First-principles data

## MnCo2Al4 (space group I4/mmm)
r²SCAN results
net moment: 0.19 μB per atom

## BaP2 (space group P21/c)
r²SCAN+rVV10 results
computed band gap: 0.73 eV

## Ta3W2Mo4 (space group P-3m1)
r²SCAN+rVV10 results
net moment: 0.00 μB per atom

## Sc2CoAl8(113) slab (space group P4/mmm), spin-restricted
r²SCAN results
work function: 4.43 eV

## phosphorus tetroxide (space group C2/c)
HSE06+D3 results
volume: 13.4 Å³ per atom

## C15 HfFe2 (space group Fd-3m)
r²SCAN results
net moment: 1.23 μB per atom
measured: saturation moment per atom 0.973 μB (MgCu2 type)

## Sr2Nb5O9 (space group P4/mmm)
r²SCAN results
width of the hyperbolic range of photon energy: 0.48 eV
chroma C*: 15
lightness L*: 65
redness a*: -7
yellowness b*: 13
least plasma energy over polarisations: 1.33 eV

## K2TeOF4 (space group Cmcm)
r²SCAN+rVV10 results
volume: 16.8 Å³ per atom
measured: volume 17.95 Å³/atom (diffraction)

## CuIn2PS2 (space group I-4m2)
HSE results
lattice thermal conductivity in its best direction at 300 K by the Boltzmann equation in HSE06: 8.94 W/(m K)

## Cu3TaTe3S (space group R3m)
HSE06+D3 results
computed least direct gap: 2.31 eV
density: 6.97 g/cm³
energy above competing phases: 56 meV/atom

## Cs3Nb2S11 (space group P21/c)
r²SCAN+rVV10 results
density: 3.34 g/cm³
energy above competing phases: -15 meV/atom
cohesive energy: 4.15 eV/atom

## Cu2MgGeSe4 (space group I-4)
DD-RSH-CAM with spin-orbit coupling results
computed band gap: 1.62 eV